Relaxed structures from a DFT study of interstitial Ag in Ga2O3 (C2/m)

They can include metastable forms and reference structures, such as a clean host or a free molecule. Learned potentials proposed many of the starting structures, and made any amorphous part.

A periodic cell (AgGa32O48, charge +1), relaxed in r2SCAN with forces of up to 0.32 eV/Å left:
81
Lattice="7.5168 1.5199 -5.6385 -6.1282 7.5993 -0.0024 4.7396 7.5993 5.6432" pbc="T T T"
O 3.441 6.13 -5.285
Ga 5.25 3.061 -4.613
Ga 5.318 6.102 -4.609
O 7.146 3.079 -4.36
O 1.007 7.473 -4.376
Ga 1.824 9.059 -4.217
Ga 8.185 4.555 -4.004
Ga 2.102 6.039 -3.997
O 4.962 1.505 -3.48
O 4.896 4.594 -3.469
O 5.031 7.658 -3.464
Ag 3.749 9.893 -2.837
O 2.032 9.046 -2.273
O 2.599 3.037 -2.184
O 2.54 6.077 -2.22
O 8.732 7.585 -2.206
O 2.47 12.121 -2.21
Ga 5.36 4.608 -1.703
Ga -0.739 6.02 -1.711
Ga 5.443 7.623 -1.666
Ga -0.705 9.093 -1.711
Ga 5.675 10.72 -1.459
O 0.293 4.53 -1.394
O 6.405 6.091 -1.393
O 0.163 10.677 -1.385
O 0.199 7.536 -1.342
O 6.482 9.101 -1.314
O 6.494 12.306 -1.301
Ga 8.312 6.078 -1.064
Ga 8.377 9.117 -1.061
Ga 2.206 1.519 -1.039
Ga 2.19 4.554 -1.049
Ga 2.105 7.552 -1.034
Ga 2.001 10.683 -0.951
O 4.07 4.597 -0.364
O -2.038 6.074 -0.373
O 4.045 7.653 -0.425
O -2.025 9.11 -0.355
O 10.227 9.125 -0.378
O 4.119 10.657 -0.362
O 4.061 13.652 -0.392
O 2.041 6.064 0.327
O -4.136 7.602 0.326
O 8.149 7.597 0.338
O 2.006 9.151 0.317
O 8.139 10.652 0.346
O 2.023 12.184 0.338
O 2.066 3.005 0.391
Ga -2.024 7.575 0.914
Ga 3.92 6.105 1.018
Ga 3.905 9.142 1.004
Ga -2.124 10.708 0.998
Ga 3.918 12.15 1.023
Ga 3.854 15.153 1.02
O -0.183 7.583 1.343
O -0.217 10.724 1.302
O -0.292 4.569 1.359
O 5.818 6.129 1.36
O 5.812 9.137 1.377
O 5.825 12.128 1.379
Ga 0.751 6.055 1.666
Ga 6.829 7.633 1.663
Ga 0.684 9.165 1.671
Ga 6.839 10.63 1.7
Ga 0.724 12.238 1.676
O 3.512 7.623 2.149
O 3.569 4.582 2.186
O -2.049 9.214 2.235
O 3.518 10.637 2.184
O 3.506 13.642 2.176
O 1.146 9.154 3.444
O 1.218 12.215 3.432
O 1.208 15.223 3.423
Ga 4.011 7.628 3.91
Ga 4.025 10.624 3.947
Ga -2.117 12.221 3.959
O 5.04 9.12 4.231
O -1.099 13.731 4.225
Ga 0.87 10.703 4.589
Ga 0.807 13.709 4.581
O 2.704 10.66 5.271

A periodic cell (AgGa32O48, charge +1), relaxed in r2SCAN:
81
Lattice="7.5168 1.5199 -5.6385 -6.1282 7.5993 -0.0024 4.7396 7.5993 5.6432" pbc="T T T"
O 3.429 6.086 -5.286
Ga 5.26 3.001 -4.616
Ga 5.263 6.102 -4.608
O 7.156 2.937 -4.375
O 1.087 7.564 -4.281
Ga 2.098 6.06 -3.974
Ga 2.088 9.078 -3.999
O 4.915 1.48 -3.472
O 5.006 4.549 -3.464
O 4.916 7.626 -3.454
Ag 3.833 12.203 -2.652
O 2.602 3.042 -2.203
O 7.962 4.527 -2.229
O 2.59 6.079 -2.208
O 8.674 7.533 -2.221
O 2.518 9.133 -2.216
Ga 5.496 4.54 -1.702
Ga -0.705 6.042 -1.697
Ga 5.353 7.628 -1.687
Ga -0.767 9.038 -1.711
Ga 5.584 10.614 -1.582
O 0.31 4.541 -1.412
O 0.286 7.562 -1.404
O 6.468 9.06 -1.356
O 6.296 6.136 -1.271
O 0.161 10.538 -1.272
O 6.503 12.179 -1.317
Ga 2.225 4.56 -1.056
Ga 2.184 7.585 -1.056
Ga 8.368 9.085 -1.069
Ga 2.195 1.537 -1.034
Ga 8.184 6.12 -0.99
Ga 2.057 10.569 -0.995
O 4.122 4.557 -0.373
O -2.027 6.1 -0.372
O 4.06 7.633 -0.356
O -2.043 9.11 -0.35
O 10.213 9.081 -0.385
O 4.084 10.659 -0.426
O 4.102 13.658 -0.417
O 2.033 9.101 0.344
O 8.162 10.629 0.35
O 2.033 12.167 0.32
O 2.011 3.046 0.356
O 2.069 6.049 0.352
O -4.069 7.634 0.371
O 8.168 7.591 0.353
Ga -2.011 10.654 0.895
Ga 3.977 6.11 1.008
Ga -2.171 7.595 1.025
Ga 3.92 9.117 1.028
Ga 3.934 12.155 0.996
Ga 3.927 15.172 1.021
O -0.359 4.626 1.28
O -0.261 7.587 1.349
Ga 0.444 3.02 1.44
O 5.871 6.115 1.412
O 5.827 9.143 1.359
O -0.187 10.66 1.396
O 5.832 12.149 1.373
Ga 0.723 6.069 1.637
Ga 6.843 7.643 1.677
Ga 0.725 9.1 1.675
Ga 6.842 10.645 1.678
Ga 0.753 12.204 1.691
O 3.819 4.597 2.208
O 3.561 7.601 2.191
O -2.311 9.122 2.21
O 3.529 10.643 2.152
O 3.55 13.654 2.171
O 1.195 9.1 3.442
O 1.222 15.244 3.439
O 1.215 12.185 3.458
Ga 4.025 10.647 3.915
Ga 4.038 7.636 3.959
Ga -1.922 12.234 4.053
O 5.042 9.148 4.226
O -1.024 13.774 4.31
Ga 0.879 10.642 4.593
Ga 0.87 13.723 4.591
O 2.728 10.634 5.266

A periodic cell (AgGa32O48, charge +5), relaxed in DD-RSH-CAM with forces of up to 0.20 eV/Å left:
81
Lattice="7.5168 1.5199 -5.6385 -6.1282 7.5993 -0.0024 4.7396 7.5993 5.6432" pbc="T T T"
O 3.427 6.075 -5.255
Ga 5.362 3.059 -4.653
Ga 5.318 6.051 -4.553
O 7.268 3.053 -4.321
O 1.117 7.579 -4.271
Ga 2.059 6.052 -3.989
Ga 8.136 4.615 -3.947
Ga 2.01 9.11 -3.893
O 5.059 1.514 -3.546
O 5.07 4.506 -3.395
O 4.997 7.564 -3.407
Ga 3.999 1.512 -2.171
O 2.656 2.869 -2.157
O 2.539 6.023 -2.218
O 8.59 7.654 -2.222
O 2.591 9.116 -2.167
O 2.534 12.196 -2.213
Ga 5.523 7.546 -1.671
Ga 5.522 10.65 -1.727
Ga 5.452 4.498 -1.61
Ga -0.678 6.129 -1.617
O 0.321 4.574 -1.406
O 6.432 6.018 -1.313
O 0.366 7.666 -1.262
O 6.392 9.107 -1.297
O 0.372 10.562 -1.268
O 6.415 12.181 -1.348
Ga 8.342 6.11 -1.064
Ga 2.316 7.538 -1.138
Ga 2.324 10.702 -1.115
Ga 2.208 4.584 -0.995
Ga 8.297 9.101 -0.963
Ga 1.794 1.514 -0.77
O -2.068 6.116 -0.372
O 4.141 7.607 -0.351
O 10.208 9.1 -0.387
O 4.146 10.611 -0.367
O 4.105 13.685 -0.364
O 4.066 4.527 -0.347
O -1.878 9.121 -0.338
Ag 0.012 9.12 0.01
O 2.002 3.034 0.373
O 2.078 6.112 0.369
O -4.131 7.63 0.386
O 8.194 7.561 0.367
O 1.896 9.119 0.358
O 8.191 10.66 0.414
O 2.084 12.125 0.391
Ga 4.349 9.127 0.791
Ga 3.935 6.056 1.016
Ga 3.916 12.219 1.035
Ga 3.979 15.172 0.995
Ga -2.309 7.538 1.134
Ga -2.301 10.703 1.157
O -0.289 4.623 1.334
O -0.357 7.679 1.286
O -0.352 10.574 1.281
O 5.822 6.067 1.427
O 5.798 12.111 1.445
O 6.001 9.09 1.466
Ga 0.692 6.143 1.631
Ga 0.693 12.111 1.636
Ga 6.894 7.509 1.663
Ga 6.877 10.674 1.678
O 3.604 4.618 2.239
O 3.487 7.773 2.178
O -2.575 9.124 2.186
Ga 2.143 9.129 2.193
O 3.481 10.485 2.194
O 3.635 13.706 2.242
O 1.118 12.134 3.42
O 1.273 15.354 3.468
O 1.083 9.127 3.568
Ga 4.006 7.566 3.987
Ga 3.988 10.731 4.002
Ga -2.045 12.189 4.008
O 4.881 9.151 4.198
O -1.044 13.729 4.217
Ga 0.839 13.621 4.626
Ga 0.775 10.668 4.668
O 2.689 10.68 5.298

A periodic cell (AgGa32O48, charge +5), relaxed in DD-RSH-CAM with forces of up to 0.26 eV/Å left:
81
Lattice="7.5168 1.5199 -5.6385 -6.1282 7.5993 -0.0024 4.7396 7.5993 5.6432" pbc="T T T"
O 3.422 6.077 -5.259
Ga 5.356 3.061 -4.645
Ga 5.313 6.05 -4.56
O 7.259 3.044 -4.313
O 1.11 7.575 -4.261
Ga 2.064 6.054 -3.986
Ga 8.135 4.595 -3.936
Ga 2.003 9.104 -3.89
O 5.054 1.515 -3.535
O 5.048 4.519 -3.402
O 4.982 7.566 -3.412
Ga 4.006 1.514 -2.151
O 2.656 2.873 -2.156
O 2.549 6.022 -2.217
O 8.613 7.642 -2.215
O 2.576 9.116 -2.162
O 2.551 12.196 -2.209
Ga 5.525 7.565 -1.681
Ga 5.528 10.656 -1.73
Ga 5.425 4.552 -1.62
Ga -0.704 6.08 -1.623
O 0.317 4.546 -1.409
O 6.421 12.185 -1.358
O 6.435 6.044 -1.318
O 0.375 7.58 -1.308
O 6.401 9.116 -1.305
O 0.383 10.65 -1.318
Ga 8.347 6.11 -1.057
Ga 2.327 7.536 -1.126
Ga 2.337 10.704 -1.101
Ga 2.203 4.583 -1.001
Ga 8.304 9.099 -0.971
Ga 1.799 1.515 -0.762
O -2.079 6.111 -0.37
O 4.148 7.607 -0.356
O 10.21 9.097 -0.378
O 4.156 10.613 -0.371
O 4.11 13.683 -0.361
O 4.059 4.54 -0.349
O -1.901 9.123 -0.322
Ag 0.002 9.12 0.008
O 1.914 9.117 0.34
O 1.995 3.034 0.378
O 2.084 6.101 0.37
O -4.142 7.627 0.391
O 8.195 7.565 0.367
O 8.19 10.662 0.404
O 2.094 12.129 0.389
Ga 4.344 9.125 0.784
Ga 3.941 6.058 1.022
Ga 3.924 12.219 1.037
Ga 3.977 15.171 1
Ga -2.321 7.538 1.118
Ga -2.311 10.702 1.143
O -0.292 4.597 1.339
O -0.366 7.59 1.337
O -0.358 10.661 1.328
O 5.826 6.095 1.431
O 5.803 12.115 1.444
O 5.996 9.106 1.46
Ga 0.718 6.089 1.642
Ga 0.719 12.162 1.643
Ga 6.897 7.536 1.665
Ga 6.882 10.681 1.679
O 3.595 4.617 2.237
O 3.487 7.768 2.177
O -2.562 9.124 2.182
Ga 2.138 9.127 2.172
O 3.48 10.484 2.192
O 3.62 13.694 2.239
O 1.136 12.146 3.424
O 1.274 15.356 3.47
O 1.089 9.125 3.557
Ga 4.001 7.558 3.986
Ga 3.986 10.705 4
Ga -2.049 12.186 4.004
O 4.886 9.134 4.204
O -1.048 13.724 4.218
Ga 0.831 13.621 4.625
Ga 0.778 10.668 4.662
O 2.688 10.675 5.297
